Crystal & Space group & Case & Method & Result & measured \\
\hline
rock-salt germanium monoselenide & Fm$\bar{3}$m, cubic & 1 GPa & AM05 & V/N 22.1 Å^3/atom & GeSe (Pnma) at ambient pressure: volume = 22.57 Å³/atom (diffraction) \\
rutile HfO2 & P42/mnm & at 6 GPa & DFT-PBE & lattice constant a 4.808 Å; lattice parameter c 3.207 Å; ρ 9.431 g/cm3; average nearest-neighbor distance 2.073 Å; smallest first-neighbour distance of oxygen 2.073 Å; longest O bond length in the first coordination shell 2.081 Å & HfO2 (phase not stated) at ambient pressure: density = 10.108 g/cm³ (X-ray diffraction) \\